DFT results

r²SCAN gives tetragonal LaAu2ZnGa (space group I-4m2) (on the lattice of SrAu2ZnGa) an electronic density of states near the Fermi level (within about 0.2 eV) of 0.621 states/eV per atom, an isotropically averaged Drude plasma energy of 5.162 eV, a free-carrier plasma energy in the ab plane of 5.620 eV, a c-axis unscreened plasma energy of 4.096 eV, an orientation-averaged ρλ product of 11.40 10⁻¹⁶ Ω m² and a ρλ perpendicular to the c-axis of 9.396 10⁻¹⁶ Ω m².
vdW-DF3-opt1 gives rock salt HfN (space group Fm-3m) (+0.8% uniaxial strain along [111]) an electronic density of states near the Fermi level (within about 0.2 eV) of 0.302 states/eV per atom, a mean Fermi speed of 10.88 10⁵ m/s, an E_strain of 0.506 meV/atom and a tension-positive uniaxial stress of 2.407 GPa.
optB88-vdW gives hexagonal Cr5Ta (space group P6/mmm) an electronic density of states near the Fermi level (within about 0.2 eV) of 0.860 states/eV per atom.
r²SCAN+SOC gives hexagonal Hf2ScN (space group P63/mmc) (-2.4% uniaxial strain along [11-20]) an electronic density of states near the Fermi level (within about 0.2 eV) of 0.805 states/eV per atom.
When Fe3Ga (Fm-3m) is measured, the ordered moment is 2.5 μB (for Fe). r²SCAN+rVV10 gives D03 Fe3Ga (space group Fm-3m) an electronic density of states near the Fermi level (within about 0.2 eV) of 0.949 states/eV per atom, a mean Fermi speed of 2.892 10⁵ m/s, an electron spin polarization in an energy window around EF of -65.47 % and a highest spin magnetic moment among all atomic sites of 2.678 μ_B.
DFT-LDA gives orthorhombic Pd5In (space group Cmmm) an electronic density of states near the Fermi level (within about 0.2 eV) of 0.928 states/eV per atom.
r²SCAN gives 211 MAX phase Ta2AlC (-3% biaxial strain in the (11-20) plane, other dimensions held) an electronic density of states near the Fermi level (within about 0.2 eV) of 0.276 states/eV per atom, an E_strain of 42.02 meV/atom and a mean in-plane normal stress in the tension-positive convention of -16.89 GPa.
r²SCAN gives Pd5SiP (space group P4/mmm) an electronic density of states near the Fermi level (within about 0.2 eV) of 0.442 states/eV per atom.
GGA-PBEsol gives monoclinic TaTi3C2 (space group Pm) (on the lattice of HfTi3C2) an electronic density of states near the Fermi level (within about 0.2 eV) of 0.735 states/eV per atom, an isotropically averaged Drude plasma energy of 3.877 eV and an orientation-averaged ρλ product of 11.05 10⁻¹⁶ Ω m².
r²SCAN predicts that tetragonal Hf2Co (space group I4/mcm) has an electronic density of states near the Fermi level (within about 0.2 eV) of 0.939 states/eV per atom, an isotropically averaged Drude plasma energy of 3.397 eV, a free-carrier plasma energy in the ab plane of 3.522 eV, a c-axis unscreened plasma energy of 3.132 eV, an orientation-averaged ρλ product of 12.93 10⁻¹⁶ Ω m² and a ρλ perpendicular to the c-axis of 11.92 10⁻¹⁶ Ω m².
DFT-LDA gives zinc blende MnN (space group F-43m) an electronic density of states near the Fermi level (within about 0.2 eV) of 0.522 states/eV per atom and a mean Fermi speed of 1.469 10⁵ m/s.
HSE predicts that fluorite-type PtSn2 (space group Fm-3m) (+2.4% biaxial strain in the (110) plane) has an electronic density of states near the Fermi level (within about 0.2 eV) of 0.295 states/eV per atom, a mean Fermi speed of 10.10 10⁵ m/s, an E_strain of 12.22 meV/atom and a mean in-plane normal stress in the tension-positive convention of 3.683 GPa.
WC gives orthorhombic TaNb2VN4 (space group Pmm2) an electronic density of states near the Fermi level (within about 0.2 eV) of 0.104 states/eV per atom.
r²SCAN gives CrB-type NiB an electronic density of states near the Fermi level (within about 0.2 eV) of 0.269 states/eV per atom and a mean Fermi speed of 4.813 10⁵ m/s.
r²SCAN+SOC gives tetragonal PdAuZn (space group I4mm) (+2.25% biaxial strain in the (001) plane) an electronic density of states near the Fermi level (within about 0.2 eV) of 0.317 states/eV per atom and a mean Fermi speed of 8.478 10⁵ m/s.
DFT-LDA predicts that tetragonal Zr4CuAg (space group P4/mmm) (on the lattice of Zr4AuAg) has an electronic density of states near the Fermi level (within about 0.2 eV) of 0.740 states/eV per atom.
optB88-vdW predicts that Pt2Mo-type VNi2 (space group Immm) (-2.4% biaxial strain in the (001) plane) has an electronic density of states near the Fermi level (within about 0.2 eV) of 0.813 states/eV per atom and a mean Fermi speed of 3.643 10⁵ m/s.
r²SCAN-L gives rhombohedral CaLuTeSe (space group R3m) an electronic density of states near the Fermi level (within about 0.2 eV) of 0.392 states/eV per atom and a mean Fermi speed of 5.706 10⁵ m/s.
DFT-LDA predicts that Ni3Si (space group Pm-3m) (+2% uniaxial strain along [110]) has an electronic density of states near the Fermi level (within about 0.2 eV) of 0.530 states/eV per atom, a mean Fermi speed of 1.561 10⁵ m/s, an E_strain of 3.886 meV/atom and a tension-positive uniaxial stress of 5.976 GPa.
mTASK predicts that orthorhombic Ge2Sn3 (space group Imma) has an electronic density of states near the Fermi level (within about 0.2 eV) of 0.033 states/eV per atom.
HSE gives orthorhombic Ca3Cd2 (space group Immm) an electronic density of states near the Fermi level (within about 0.2 eV) of 0.655 states/eV per atom.
vdW-DF-cx gives tetragonal Ti5W3 (space group P4/mmm) an electronic density of states near the Fermi level (within about 0.2 eV) of 1.587 states/eV per atom.
HISS gives hexagonal YCu2Al3 (space group P6/mmm) an electronic density of states near the Fermi level (within about 0.2 eV) of 0.204 states/eV per atom.
HSEsol gives LuCo2Ge2 (space group I4/mmm) an electronic density of states near the Fermi level (within about 0.2 eV) of 0.224 states/eV per atom.
vdW-DF-cx gives tetragonal HfTiLi (space group P4/nmm) an electronic density of states near the Fermi level (within about 0.2 eV) of 0.967 states/eV per atom.
r²SCAN gives BaOs2O6 (space group P-31m) an electronic density of states near the Fermi level (within about 0.2 eV) of 0.581 states/eV per atom, a polycrystalline shear modulus in the Voigt-Reuss-Hill approximation of 29.35 GPa, an E_Hill of 80.09 GPa, an elastic constant C11 of 198.4 GPa, an elastic constant C12 of 143.2 GPa and an elastic constant C13 of 62.17 GPa.
HSE predicts that orthorhombic Nb6MoRh (space group Cmmm) has an electronic density of states near the Fermi level (within about 0.2 eV) of 0.536 states/eV per atom, a polycrystalline shear modulus in the Voigt-Reuss-Hill approximation of 72.68 GPa, an E_Hill of 195.6 GPa, a Poisson's ratio (Hill) of 0.346, a speed of sound (longitudinal, polycrystalline) of 5.741 km s⁻¹ and an isotropic aggregate VS of 2.789 km s⁻¹.
GGA-PBEsol gives ScZr4Ga (space group Cmmm) an electronic density of states near the Fermi level (within about 0.2 eV) of 1.085 states/eV per atom, a polycrystalline shear modulus in the Voigt-Reuss-Hill approximation of 20.34 GPa, an E_Hill of 56.76 GPa, a Poisson's ratio (Hill) of 0.396, a speed of sound (longitudinal, polycrystalline) of 4.295 km s⁻¹ and an isotropic aggregate VS of 1.786 km s⁻¹.
HSE predicts that orthorhombic Ti3Mo3Si4 (space group Amm2) has an electronic density of states near the Fermi level (within about 0.2 eV) of 0.512 states/eV per atom.
GGA-PBEsol gives rhombohedral AlRhH6 (space group R-3m) an electronic density of states near the Fermi level (within about 0.2 eV) of 0.144 states/eV per atom.
TPSS predicts that tetragonal ScZrP (space group P4/nmm) has an electronic density of states near the Fermi level (within about 0.2 eV) of 0.907 states/eV per atom.
HSE gives cubic CaCu4In (space group F-43m) an electronic density of states near the Fermi level (within about 0.2 eV) of 0.353 states/eV per atom.